First-principles data

Formula, Space group, System, lab value, Method, Remark, Result
Ta3WCo2, Fmm2, -, -, HSE, -, ΔE_f 0.02 eV per atom
BaRh2Sb2, I4/mmm, -, -, GGA-PBEsol, -, density of states within about 0.2 eV of the Fermi energy 0.722 states/eV per atom
LiRbKAs, F-43m, -, -, AM05, -, density of states within about 0.2 eV of the Fermi energy 0.884 states/eV per atom; average Fermi velocity 0.865 10⁵ m/s
Ca2LaTaO6, R-3, -0.8% biaxial strain in the (0001) plane, -, r²SCAN, -, strain energy 1.815 meV per atom; average in-plane stress (σ_xx + σ_yy)/2 (tensile > 0) -2.533 GPa
In2Al3P4Sb, R3m, -1% biaxial strain in the (11-20) plane, -, LDA, -, mean atomic volume 23.4 Å3/atom
antiperovskite Mn3PtN, -, on the lattice of Mn3CuN, -, r²SCAN, -, total magnetic moment per atom 2.18 Bohr magnetons per atom
BaCu2As2, P4/mmm, -, -, HSE, -, minimum optical phonon frequency ω_min at the Γ point (imaginary modes negative) 84.32 1/cm
Na2HgSe2, I4/mmm, -, -, evGW0@PBEsol, -, calculated band-gap energy 2.70 eV
CaPdRuGe2, I-4m2, -, -, PBEsol+SOC, -, density of states within about 0.2 eV of the Fermi energy 0.362 states/eV per atom
ordered TaW0.5Mo0.5C2, P3m1, -, -, WC, -, density of states within about 0.2 eV of the Fermi energy 0.630 states/eV per atom
ordered Hf0.5Zr1.5CN, Pmmm, on the lattice of HfTi3C2N2, -, r²SCAN, -, mean nearest-neighbour distance 2.171 Å; average Zr-site bond length (6 nearest neighbors) 2.189 Å
CdPb3SeTe3, R3m, -, -, GGA-PBEsol, -, calculated band-gap energy 0.37 eV
CdAlPSe, R3m, on the lattice of ZnAlPSe, -, r²SCAN, -, minimum optical phonon frequency ω_min at the Γ point (imaginary modes negative) 38.55 1/cm
Cu2CdSiO4, C2/m, -, -, PBE0, -, minimum optical phonon frequency ω_min at the Γ point (imaginary modes negative) 95.96 1/cm
Ca2C3, C2/m, -, -, GGA-PBEsol, -, "calculated direct gap E_g,dir 1.179 eV"
SnSiC, P-3m1, -3% uniaxial strain along [1-100], -, SevenNet-0 (machine-learned potential), -, minimum optical phonon frequency ω_min at the Γ point (imaginary modes negative) 55.31 1/cm
6H-ZnS, -, at 3 GPa, "ZnS (8-layer polytype, P63mc) at ambient pressure: volume 19.71 Å³/atom (diffraction)", HSE, -, mean atomic volume 19.2 Å3/atom
PbZnSe2, Pmn21, -, -, PET-OMAD-S (machine-learned potential), -, compression modulus 27 GPa
HfMoPt4, Pmmm, -, -, GGA-PBEsol, -, compression modulus 262 GPa
Al3Rh3NiPd2Zn3, Imm2, -, -, GGA-PBEsol, -, density of states within about 0.4 eV of the Fermi energy 0.388 states/eV per atom; highest Γ-point phonon frequency of the simulation cell 314.2 1/cm
Hf4AsGeN2, P-6m2, -, -, r²SCAN, -, basal-plane ρ_e-ph at 300 K 21.74 μΩ-cm; c-axis ρ_e-ph at 300 K 40.86 μΩ-cm; electron-phonon coupling strength λ 0.489; 300 K electron mean free path 7.555 nm
LiLa2AuO2Te2, P-4m2, +0.75% biaxial strain in the (001) plane, -, HSE, -, "calculated direct gap E_g,dir 2.198 eV; strain energy 0.771 meV per atom; average in-plane stress (σ_xx + σ_yy)/2 (tensile > 0) 0.912 GPa"
AlPSiS, P3m1, -, -, r²SCAN+rVV10, -, mean atomic volume 21.3 Å3/atom
VNi5, C2/m, +1.5% uniaxial strain along [001], -, PET-OMat-S (machine-learned potential), -, minimum optical phonon frequency ω_min at the Γ point (imaginary modes negative) 172.4 1/cm
ordered TiS1.25Te0.75, P3m1, +2.4% uniaxial strain along [11-20], -, r²SCAN+D3(BJ), -, unit-cell edge length a 3.528 Å; c-axis length 24.77 Å; crystallographic density D_x 4.503 g/cm^3; mean nearest-neighbour distance 2.524 Å; distance from tellurium to the closest atom in its first coordination shell 2.718 Å; longest Te–X distance (X = first-shell neighbor) 2.793 Å
Ge5S2Te3, Cm, -, -, GGA-PBEsol, -, minimum optical phonon frequency ω_min at the Γ point (imaginary modes negative) 44.20 1/cm
chalcopyrite AgAlTe2, -, +0.8% biaxial strain in the (110) plane, "unstrained AgAlTe2 (chalcopyrite, I-42d): band gap 2.27 eV (300 K)", HSE, -, "calculated direct gap E_g,dir 2.019 eV"
Ca4MgTe4S, Immm, -, -, LDA, -, calculated band-gap energy 1.57 eV
Nb3CN2, Amm2, -, -, GGA-PBEsol, without LO-TO splitting, highest optical phonon frequency at Γ 725 1/cm
β-Y2Si2O7, -, -1% biaxial strain in the (001) plane, -, GGA-PBEsol, without LO-TO splitting, highest optical phonon frequency at Γ 1072 1/cm
ordered Sr0.5Ca1.5Mg3Ga, R3m, -, -, GGA-PBEsol, -, ΔE_f -0.20 eV per atom
CeSH, P63/mmc, -, -, GGA-PBEsol, -, minimum optical phonon frequency ω_min at the Γ point (imaginary modes negative) 101.2 1/cm